Formula, Symmetry, Case, Theory, Remark, Result, expt.
LaNiCuSi2, "P4/nmm, tetragonal", (001) plane strained biaxially by +1%, rSCAN, -, "near-Fermi-level density of states (DOS, window half-width ≈ 0.2 eV) 0.381 states/eV per atom", -
AlB2-type CrB2, P6/mmm, "+2% biaxial strain in the (0001) plane, other dimensions held", HSEsol, -, "near-Fermi-level density of states (DOS, window half-width ≈ 0.2 eV) 0.176 states/eV per atom; degree of spin polarisation around EF 9.01 %; maximum local spin moment 2.437 μ_B", "unstrained CrB2 (hexagonal C32 (AlB2-type), P6/mmm): ordered moment 0.5 μB (single crystal, for Cr, neutron scattering)"
Ti3SiC4, P-6m2, -, mBEEF, -, "near-Fermi-level density of states (DOS, window half-width ≈ 0.2 eV) 0.155 states/eV per atom", -
NiTaNb2W4, "C2/m, monoclinic", (001) plane strained biaxially by -2%, PBEsol, -, "near-Fermi-level density of states (DOS, window half-width ≈ 0.2 eV) 0.769 states/eV per atom; E(ε) − E(0) 16.36 meV per atom; average in-plane normal stress (+ tensile, − compressive) -8.502 GPa", -
InGe2Te3, "Immm, orthorhombic", (001) plane strained biaxially by +1.5%, PBEsol, -, "near-Fermi-level density of states (DOS, window half-width ≈ 0.2 eV) 0.389 states/eV per atom; E(ε) − E(0) 3.473 meV per atom; average in-plane normal stress (+ tensile, − compressive) 1.382 GPa", -
AmOCl, "P4/nmm, tetragonal", "+2.25% uniaxial deformation along [110], cell otherwise fixed", PBEsol, doubtful, "near-Fermi-level density of states (DOS, window half-width ≈ 0.2 eV) 1.573 states/eV per atom; degree of spin polarisation around EF 100 %", -
Hf5ZrC2P2, "Amm2, orthorhombic", (100) plane strained biaxially by +3%, r2SCAN+SOC, -, "near-Fermi-level density of states (DOS, window half-width ≈ 0.2 eV) 0.378 states/eV per atom", -
Ti2FeN, R-3m, -, optB88-vdW, -, "near-Fermi-level density of states (DOS, window half-width ≈ 0.2 eV) 0.544 states/eV per atom; mean magnitude of the group velocity on the Fermi surface 2.785 10⁵ m/s; degree of spin polarisation around EF 6.02 %; maximum local spin moment 1.000 μ_B", -
TiAg2Al, "P4/mmm, tetragonal", in the unit cell of TiCu2Al, HSE06, -, "near-Fermi-level density of states (DOS, window half-width ≈ 0.2 eV) 0.590 states/eV per atom; mean magnitude of the group velocity on the Fermi surface 5.427 10⁵ m/s", -
BaLa2Ir, "R-3m, rhombohedral", (0001) plane strained biaxially by -0.5%, AM05, -, "near-Fermi-level density of states (DOS, window half-width ≈ 0.2 eV) 0.910 states/eV per atom", -
Nb3MoC2N2, "P3m1, trigonal", -, PBEsol, -, "near-Fermi-level density of states (DOS, window half-width ≈ 0.2 eV) 0.325 states/eV per atom", -
NbSn2S6, P-31m, -, WC, -, "near-Fermi-level density of states (DOS, window half-width ≈ 0.2 eV) 0.253 states/eV per atom", -
MgHg2SSe2, "P3m1, trigonal", -, LDA, -, "near-Fermi-level density of states (DOS, window half-width ≈ 0.2 eV) 0.415 states/eV per atom", -
TiZn7, Fm-3m, -, r2SCAN, -, "near-Fermi-level density of states (DOS, window half-width ≈ 0.2 eV) 0.569 states/eV per atom", -
Ga5NAs3Bi, "R3m, rhombohedral", -, PBEsol, -, "near-Fermi-level density of states (DOS, window half-width ≈ 0.2 eV) 0.111 states/eV per atom", -
Pb2FeMoO6, "P4/mmm, tetragonal", -, rev-vdW-DF2, -, "near-Fermi-level density of states (DOS, window half-width ≈ 0.2 eV) 0.316 states/eV per atom; degree of spin polarisation around EF -56.77 %; maximum local spin moment 3.424 μ_B", -